Calculations on monoclinic intermetallic SrCaAu2Zn2 in P2_1/c, monoclinic (2/2 SL) with DFT-HSE06 yield an average volume per atom of 23.1 Å³ per atom.

Calculations on monoclinic CdMgRbCsSb2 in Pm, monoclinic (2/2 SL) with DFT-PBEsol yield an average volume per atom of 34.4 Å³ per atom.

Calculations on Ba2Sr2SeSTe2 in Pm (2 + 2 superlattice) with r²SCAN0 yield a calculated band gap of 3.29 eV.

Calculations on tetragonal intermetallic Nb4FeCu in P4/nbm, tetragonal (1/1 SL) with MS-PBEl yield a DOS near E_F (about ±0.4 eV) of 1.016 states/eV per atom.

Calculations on monoclinic Pd2TeSeS2 in P2_1, monoclinic (2/2 SL) with vdW-DF3-opt2 yield a calculated band gap of 0.71 eV.

With DFT-r2SCAN, we obtain for tetragonal intermetallic Ti2Co4IrPt in P4/mmm, tetragonal (1/1 SL) an average volume per atom of 12.4 Å³ per atom.

Measurements on ScN (Fm-3m) find a volume of 11.46 Å³/atom (diffraction). With DFT-r2SCAN, we obtain for zinc-blende ScN in F-43m an average volume per atom of 14.6 Å³ per atom.

Calculations on Zr3Pb in P63/mmc with DFT-r2SCAN yield a DOS near E_F (about ±0.4 eV) of 0.921 states/eV per atom.

Calculations on tetragonal intermetallic Ti2MoCo in P4/mmm, tetragonal with MACE-MPA-0 (machine-learned potential) yield an enthalpy of formation of -0.26 eV per atom.

With DFT-PBEsol, we obtain for orthorhombic PbSeS in P2_12_12, orthorhombic (2/2 SL) a median of the optical transition energies of 2.639 eV.

With DFT-PBEsol, we obtain for trigonal intermetallic MgLuAu2Zn2 in P-3m1, trigonal an enthalpy of formation of -0.54 eV per atom.

With optB88-vdW, we obtain for rhombohedral intermetallic Sc4Os3Ru3Co2 in R-3m, rhombohedral (1/1 SL) (remark: doubtful: it includes the strain energy of another functional's geometry) an enthalpy of formation of -0.42 eV per atom.

Calculations on BaPt2Ag2Au in Cccm with DFT-HSE06 yield an average volume per atom of 21.2 Å³ per atom.

With DFT-HSE06, we obtain for LaYCd6 in P4/mmm (1 + 1 superlattice) an enthalpy of formation of -0.34 eV per atom.

Calculations on tetragonal ordered Si0.5Ge0.5S2 in I-4, tetragonal (1/1 SL) with DFT-r2SCAN yield a compression modulus of 27 GPa.

Experiment gives Ba2OTe (P4/nmm) an optical gap of 3.0 eV (approximate value). With DFT-HSE06, we obtain for Ba2OTe in P4/nmm a calculated band gap of 2.66 eV.

Calculations on hexagonal barium silver bismuth antimonide (Ba2Ag2BiSb) in P-6m2, hexagonal (1/1 SL) with DFT-r2SCAN yield a compression modulus of 41 GPa.

With DFT (LDA), we obtain for orthorhombic FeCu3Se2S2 in Cmm2, orthorhombic (1/1 SL) a DOS near E_F (about ±0.4 eV) of 0.499 states/eV per atom, a spin polarisation of the electronic states near the Fermi level of 41.23 %, a maximum local spin moment of 2.351 μB, a MAE (positive for easy axis) of 0.103 meV per atom, a uniaxial magnetocrystalline anisotropy constant K_u (positive for easy axis) of 0.909 MJ/m³ and an orbital part of the moment on the most strongly magnetic element of 0.056 μB.

With PET-OMat-S (machine-learned potential), we obtain for tetragonal cesium sodium zinc arsenide (CsNaZn2As2) in P4mm, tetragonal a stiffness matrix element C44 of 6.80 GPa, a highest Γ-point phonon frequency of the simulation cell of 208.5 cm⁻¹, a Hill-averaged Poisson ratio of 0.281, a longitudinal acoustic velocity (polycrystalline average) of 2.976 km s⁻¹, a speed of sound (shear waves, polycrystal) of 1.642 km s⁻¹ and a Debye temperature derived from elastic moduli of 181.1 K.

With DFT-PBEsol, we obtain for orthorhombic WTiSi2O8 in Pmm2, orthorhombic (2/2 SL) an enthalpy of formation of -2.56 eV per atom.

Calculations on tetragonal ordered Si0.5Ge0.5O2 in I-4, tetragonal (3/3 SL) with DFT-HSE06 yield an average volume per atom of 15.8 Å³ per atom.

With RPA@r²SCAN, we obtain for tetragonal iron aluminum silicide (Fe3AlSi2) in P4/mmm, tetragonal an enthalpy of formation of -0.32 eV per atom.

With rMS-RPBEl, we obtain for a sheet of nickel gallium telluride (Ni3GaTe2) (bilayer, one layer rotated by 180°, Te directly above Te) a calculated band gap of 0.00 eV.

Calculations on ZrTiPt2Si4 in C2/m (2 + 2 superlattice) with HSEsol yield a DOS near E_F (about ±0.4 eV) of 0.202 states/eV per atom.